At the PET-OMat-S (machine-learned potential) level, La6Sb2Bi3As (C2) shows a volume per atom of 35 Å^3/atom.
According to DFT-HSE06, Ag2CdZrS4 (I-42m) ((100) biaxial strain, ε = -0.5%) has a volume per atom of 25 Å^3/atom.
According to r²SCAN+rVV10, ZrSeTe (P-3m1) has a volume per atom of 28 Å^3/atom.
At the DFT-r2SCAN level, Ba2CoZnO2Se2 (P3m1) (remark: not the ground state) shows a volume per atom of 23 Å^3/atom.
At the r²SCAN+SOC level, CsRbCa2Sb2 (P4mm) shows a volume per atom of 42 Å^3/atom.
At the DFT-r2SCAN level, Hf2PbSiO8 (Cmm2) shows a volume per atom of 12 Å^3/atom.
When CuSe2 (Pnnm) is measured, the volume is 19.43 Å³/atom (diffraction). At the r²SCAN+SOC level, CuSe2 (P63/mmc) shows a volume per atom of 21 Å^3/atom.
According to DFT-PBEsol, NaSrAt3 (P63/mmc) (under an applied pressure of 3 GPa) has a volume per atom of 42 Å^3/atom.
According to rVV10, Sr2MnI6 (P-31m) has a volume per atom of 41 Å^3/atom.
At the DFT-PBEsol level, Ag3AsSe4 (P-43m) ((111) biaxial strain, ε = -1.6%) shows a volume per atom of 25 Å^3/atom.
According to DFT-r2SCAN, Au2AgZn (P4/mmm) has a volume per atom of 17 Å^3/atom.
At the DFT-PBEsol level, Ca2Mg3Pd2 (C2/m) ((001) biaxial strain, ε = -1%) shows a volume per atom of 22 Å^3/atom.
According to MACE-MPA-0 (machine-learned potential), Mg4GeSe3S2 (Cm) has a volume per atom of 20 Å^3/atom.
At the DFT-HSE06 level, Pb3Sn2SeTe4 (R-3m) ((11-20) biaxial strain, ε = -0.8%) shows a volume per atom of 32 Å^3/atom.
According to PET-OMAD-S (machine-learned potential), CsK2Sb (Fm-3m) has a volume per atom of 39 Å^3/atom.
As measured, Li2CO3 (C2/c) has a volume of 9.74 Å³/atom (diffraction). At the DFT-PBEsol level, monoclinic Li2CO3 shows a volume per atom of 10 Å^3/atom.
At the DFT-HSE06 level, MnIn (P4/mmm) (remark: doubtful) shows a volume per atom of 20 Å^3/atom.
According to DFT-r2SCAN, CuPb2As3 (Cc) has a volume per atom of 27 Å^3/atom.
According to DFT-PBEsol, infinite-layer SrCuO2 (P4/mmm) has a volume per atom of 13 Å^3/atom.
At the r²SCAN+D3(BJ)-ATM level, anti-CdI2-type Ti2O (+1% uniaxial deformation along [1-100]) shows a volume per atom of 12 Å^3/atom.
When NiSn (P63/mmc) is measured, the volume is 18.18 Å³/atom (diffraction). According to r²SCAN+SOC, NiSn (P213) has a volume per atom of 16 Å^3/atom.
At the GFN1-xTB (tight binding) level, Pb3SnTe4 (R-3m) shows a volume per atom of 29 Å^3/atom.
According to DFT-HSE06, CsRb3As4H4 (P1) has a volume per atom of 28 Å^3/atom.
In experiments on Nb3Ir (Pm-3n), the volume is 16.89 Å³/atom (diffraction). According to DFT-HSE06, Nb3Ir (Pm-3n) has a volume per atom of 17 Å^3/atom.
In experiments on NbZn3 (Pm-3m), the volume is 15.22 Å³/atom (diffraction). At the SCAN level, L12 NbZn3 shows a volume per atom of 15 Å^3/atom.
When PdSe2 (Pbca) is measured, the volume is 21.20 Å³/atom (diffraction). According to optPBE-vdW, 1T-PdSe2 (P-3m1) has a volume per atom of 21 Å^3/atom.
At the PET-OMat-S (machine-learned potential) level, hexagonal Fe2Ge shows a volume per atom of 12 Å^3/atom.
At the r²SCAN+D3(BJ)-ATM level, TaPt8 (I4/mmm) (+1.6% uniaxial deformation along [100]) shows a volume per atom of 15 Å^3/atom.
According to r²SCAN+D3(BJ), Ti3V2WRh3Ga3 (Imm2) has a volume per atom of 14 Å^3/atom.
At the r²SCAN+SOC level, MgLaScPt2 (F222) shows a volume per atom of 22 Å^3/atom.
According to DFT-PBEsol, RbKCdO2 (I4mm) has a volume per atom of 22 Å^3/atom.
According to MS1, half-Heusler TaFeSb (F-43m) has a volume per atom of 17 Å^3/atom.